Computed values

Sr4CoCuAg2N2 (I4/mmm, #139) by LDA -> net spin moment 0.1 μB per atom
MnCuPtAu (Pmmm, #47) by PBEsol -> net spin moment 0.0 μB per atom
CsCl-type MnZn by v2-sregTM -> net spin moment 1.7 μB per atom
CaMn2NP (Cmcm, #63) by AM05 -> net spin moment 0.4 μB per atom
SrRu3Ga2 (P6/mmm) by SCAN+rVV10 -> net spin moment 0.5 μB per atom
BaCoSiO6 (P312, #149), fixed BaIrSiO6 cell by PBEsol+SOC -> net spin moment 0.3 μB per atom
Mg5TiAl2 (C222) by PBEsol -> net spin moment 0.1 μB per atom
Gd2Si2O7 (C2/m, #12), ε_biax = +1.5% in the (100) plane by r2SCAN -> net spin moment 1.3 μB per atom
FePdP (P4/nmm, #129) by r²SCAN+SOC -> net spin moment 0.3 μB per atom
SrFeGe (P4/nmm, #129) by PBEsol (remark: not the ground state) -> net spin moment 0.5 μB per atom
EuMn2P2 (P-3m1, #164) by PBEsol -> net spin moment 2.1 μB per atom
HfTiMoCo (P4mm, #99), fixed HfTiMoPt cell by r²SCAN+rVV10 -> net spin moment 0.1 μB per atom
Mn5Pb (Cmmm, #65) by LDA -> net spin moment 0.6 μB per atom
MoGaO4 (I41md, #109) by HSE12 -> net spin moment 0.2 μB per atom
FePt2Sb (I4/mmm, #139) by HSE06 (remark: doubtful: it relaxed to a cell whose proportions differ from the given one's by over 8%) -> net spin moment 1.0 μB per atom
L12 CrPt3 (Pm-3m) by PBEsol -> net spin moment 0.7 μB per atom; vs experiment: net moment 0.63 μB/atom (from the magnetisation, on an annealed alloy)